Calculated properties

When C₇H₇ClO₄ (P1̄, #2) is calculated with rVV10, the theoretical direct band gap is 2.707 eV.

When kesterite Cu₂ZnSnS₄ (at 8 GPa) is calculated with hybrid DFT (HSE06), the theoretical direct band gap is 1.719 eV and the harmonic average of the effective mass of holes over crystal directions is 0.426 mₑ.

We ran GW (G0W0 from r²SCAN) on ordered Mg₀.₄Hg₀.₂Zn₀.₄Te (I4̄m2, #119) and found that its theoretical direct band gap is 2.145 eV.

When Cu₂ZnGa₂S₅ (Cm, #8) (+2.4% biaxial strain in the (010) plane, other dimensions held) is calculated with hybrid DFT (HSE06), the theoretical direct band gap is 1.519 eV.

When H₄PbNCl₃ (R3, #146) is calculated with rev-vdW-DF2, the theoretical direct band gap is 2.916 eV.

We ran mTASK on K4Cu2AsSb (Amm2) (-3% uniaxial strain along [100], other dimensions held) and found that its theoretical direct band gap is 2.176 eV.

We ran HSE12s on Y3TaO7 (Cmcm) (+2.25% shear strain between [001] and [100]) and found that its theoretical direct band gap is 5.466 eV.

We ran hybrid DFT (HSE06) on Al₆N₅As (R3, #146) (+1% biaxial strain in the (0001) plane) and found that its theoretical direct band gap is 3.108 eV, its harmonic average of the effective mass of holes over crystal directions is 0.856 mₑ, its ΔE vs. the undeformed cell is 2.792 meV atom⁻¹ and its average in-plane normal stress (+ tensile, − compressive) is 3.761 GPa.

When Hf₂PtNiSi₂ (R3m, #160) is calculated with DFT (r2SCAN), the theoretical direct band gap is 1.484 eV.

We ran HSE06+D3 on C₃₀H₃₆Br₂N₂O₄ (P1̄, #2) and found that its theoretical direct band gap is 2.694 eV.

When ordered PbS₀.₂₅Te₀.₇₅ (R3̄m, #166) is calculated with hybrid DFT (HSE06), the theoretical direct band gap is 0.829 eV.

We ran DSH on Na₄SO₅ (I4, #79) and found that its theoretical direct band gap is 6.551 eV.

When MgHg₂Be₂Se₅ (I4̄m2, #119) is calculated with hybrid DFT (HSE06), the theoretical direct band gap is 1.705 eV.

Experiment gives As2S3 (phase not stated) a smallest direct gap of 2.8 eV (single crystal, absorption). When anorpiment (As₂S₃) is calculated with PBEsol+D3(BJ) (remark: doubtful: it relaxed to a cell whose proportions differ from the given one's by over 8%), the theoretical direct band gap is 1.411 eV.

We ran HSE06+D3(BJ) on C₃₈H₂₂ (P2₁/c, #14) (remark: doubtful: the cell isn't fully relaxed) and found that its theoretical direct band gap is 1.986 eV and its harmonic average of the effective mass of holes over crystal directions is 3.421 mₑ.

When Mg4CdZnS6 (P2/m) (at 2 GPa) is calculated with r²SCAN+D4, the theoretical direct band gap is 2.328 eV.

In experiments on HgS (F-43m), the optical gap is 0.54 eV (film, absorption edge from transmission and reflection). When beta-HgS is calculated with hybrid DFT (HSE06), the theoretical direct band gap is 0.413 eV.

We ran HSEsol on Ag₂MgGeSe₃Te (Cm, #8) and found that its theoretical direct band gap is 0.842 eV.

When ordered Ba₁.₅Ca₀.₅HfO₄ (P3̄m1, #164) is calculated with M05-2X, the theoretical direct band gap is 8.133 eV.

When C₄Te₆ (P2₁/c, #14) is calculated with HSE06+D3(BJ) (remark: doubtful: it relaxed to a cell whose proportions differ from the given one's by over 8%), the theoretical direct band gap is 0.760 eV.

We ran MN12-SX on alpha-NbO2 (I41/a) and found that its theoretical direct band gap is 1.774 eV.

We ran vdW-DF2 on CdGa₄Sb₄S (R3m, #160) (+2.4% uniaxial strain along [11-20], other dimensions held) (remark: doubtful: the gap is so narrow that the bands may be crossed or inverted) and found that its theoretical direct band gap is 0.103 eV.

Experimentally, unstrained Ar (Fm-3m) has a band gap of 14.2 eV (exciton series limit in absorption and reflection). We ran DSH on fcc Ar (+0.8% biaxial strain in the (111) plane) (remark: doubtful: the differences between the cells may be largely numerical noise or rounding) and found that its theoretical direct band gap is 14.74 eV.

We ran HSEsol on AgAlSnS₄ (C2, #5) and found that its theoretical direct band gap is 1.965 eV.

We ran B3LYP on ordered In₀.₂Al₀.₈As₀.₂Sb₀.₈ (Imm2, #44) (on the lattice of GaAl4AsSb4) and found that its theoretical direct band gap is 2.158 eV.

We ran hybrid DFT (HSE06) on W₂CrSe₄Te₂ (P3m1, #156) (-0.75% biaxial strain in the (0001) plane) and found that its theoretical direct band gap is 1.256 eV.

When C₈H₆Se₂ (P2₁/c, #14) is calculated with rVV10, the theoretical direct band gap is 2.328 eV.

When BiNS₂F₆ (Cmmm, #65) is calculated with HSE06+D3, the theoretical direct band gap is 3.059 eV.

We ran DFT (r2SCAN) on HfGeSi₂O₈ (P3, #143) (+1.6% biaxial strain in the (0001) plane, other dimensions held) and found that its theoretical direct band gap is 5.208 eV.

When cubic perovskite AlBiO₃ (Pm3̄m, #221) is calculated with HISS, the theoretical direct band gap is 3.545 eV.

We ran DFT (r2SCAN) on K2Li2HfS4 (C2/m) and found that its theoretical direct band gap is 1.846 eV.

When LiAgGa2Sn2Se8 (Imm2) (on the lattice of LiAgAl2Sn2Se8) is calculated with DFT (r2SCAN), the theoretical direct band gap is 0.620 eV.